{"formula": "trigonal MoSi2C3", "sg": "P3m1", "case": "B-on-C substitution (site 1 of 6), 1 in 24", "xc": "PBE", "DOS near EF (about ±0.4 eV) [states/eV per atom]": 0.333}
{"formula": "monoclinic GeSiO4", "sg": "C2", "xc": "HSE06", "computed widest band gap in the vicinity of the Fermi level [eV]": 6.019, "computed E_LUMO − E_HOMO [eV]": 6.019}
{"formula": "K2NiF4-type dibarium stannate", "case": "(001) facet, 6.6 Å film", "xc": "RPBE", "remark": "doubtful", "computed energy gap [eV]": 2.98}
{"formula": "wurtzite CdS", "sg": "P63mc", "case": "(11-20) surface, 8.4 Å film", "xc": "PBE", "surface energy per unit area [J m-2]": 0.31}
{"formula": "3R-WS2", "sg": "R3m", "case": "sheet, 2 layers", "xc": "rev-vdW-DF2", "remark": "doubtful", "E_vac − E_VBM [eV]": 5.53, "lab value": "WS2 (R3m): ionisation energy 5.74 eV (film, 1 layer)"}
{"formula": "tetragonal Al2AsP", "sg": "P-4m2", "xc": "revPBE+D3(BJ)", "maximum zone-centre vibrational frequency of the computational cell [cm^-1]": 433.9, "ΔH_mix relative to AlP (F-43m) and AlAs (F-43m) [meV per atom]": 6.771}
{"formula": "Ga2PSb", "case": "(11-20) film, about 8 Å thick ({110} on the underlying cubic axes)", "xc": "PBE", "computed Eg^dir [eV]": 1.277}
{"formula": "4H-zinc(II) sulfide", "case": "(11-20) facet, 5.7 Å film", "xc": "PBEsol", "electron affinity χ [eV]": 3.48, "lab value": "ZnS (cubic, F-43m): electron affinity 3.9 eV (298 K)"}
{"formula": "tetragonal WMo2", "sg": "I4/mmm", "case": "(001) facet, 9.4 Å film", "xc": "PBEsol", "mean nearest-neighbour distance [Å]": 2.639, "film thickness (nucleus to nucleus) [Å]": 7.554, "minimum nearest-neighbour distance [Å]": 2.617}
{"formula": "rhombohedral SnGeSeTe", "sg": "R3m", "case": "(11-20) facet, 6.3 Å film", "xc": "PBEsol", "electron affinity χ [eV]": 4.23}
{"formula": "trigonal niobium disilicide (NbSi2)", "sg": "P3_112", "case": "Ta-on-Nb substitution, 1 in 9", "xc": "LDA", "DOS near EF (about ±0.4 eV) [states/eV per atom]": 0.318}
{"formula": "orthorhombic Ti2ZnSn", "sg": "Pmmm", "case": "(110) facet, 4.7 Å film", "xc": "PBEsol", "DOS near EF (about ±0.2 eV) [states/eV per atom]": 1.298}
{"formula": "monoclinic In2Ga3AlSb5As", "sg": "Cm", "xc": "r2SCAN+D4", "remark": "doubtful: it includes the strain energy of another functional's geometry", "ΔH_mix relative to In2Ga3AlAs6 (Cm) and In2Ga3AlSb6 (Cm) [meV per atom]": 17.10}
{"formula": "cubic titania (TiO2)", "sg": "Fd-3m", "case": "Ge-on-Ti substitution, 1 in 8", "xc": "HSEsol", "computed widest band gap in the vicinity of the Fermi level [eV]": 5.002, "computed E_LUMO − E_HOMO [eV]": 5.002, "lab value": "undoped TiO2 (phase not stated): band gap 3.0 eV (298 K)"}
{"formula": "monoclinic magnesium metasilicate (MgSiO3)", "sg": "C2/m", "xc": "revPBE", "mh* (harmonic average over directions) [m₀]": 2.761}
{"formula": "trigonal tellurium", "sg": "P3_121", "case": "(0001) facet, 9.9 Å film", "xc": "PBE", "surface energy per unit area [J m-2]": 0.33}
{"formula": "LiAgTe", "sg": "F-43m", "case": "(110) surface, 11.5 Å film", "xc": "PBEsol", "electron affinity χ [eV]": 3.24}
{"formula": "cubic Ge7C", "sg": "P-43m", "xc": "PET-OMAD-S (machine-learned potential)", "formation enthalpy [eV per atom]": 0.26}
{"formula": "NbWS4", "sg": "Cm", "xc": "optB88-vdW", "volume [A^3/atom]": 19.0}
{"formula": "Bi2Sb3AsSe2Te7", "case": "2D slab", "xc": "PBE", "remark": "doubtful", "E_vac − E_VBM [eV]": 5.11}
{"formula": "Ru8CuAl7", "sg": "I4/mmm", "case": "Zn substituting for Al (site 2 of 3), 1 in 14", "xc": "PBEsol", "substitution energy E_sub [eV]": 1.66}
{"formula": "Cs2H4AsPO8", "sg": "Pm", "xc": "MACE-MPA-0+D3(BJ) (machine-learned potential)", "formation enthalpy [eV per atom]": -1.82}
{"formula": "Ca3GeO", "sg": "Imma", "case": "Si substituting for Ge, 1 in 6", "xc": "PBEsol", "computed E_LUMO − E_HOMO [eV]": 0.039}
{"formula": "cubic molybdenum (Mo)", "sg": "Im-3m", "case": "(001) facet, 6.3 Å film", "xc": "r2SCAN", "remark": "doubtful: it includes the strain energy of another functional's geometry", "surface energy per unit area [J m-2]": 3.42, "lab value": "Mo (bcc, Im-3m): mean surface energy 2.2 J/m²"}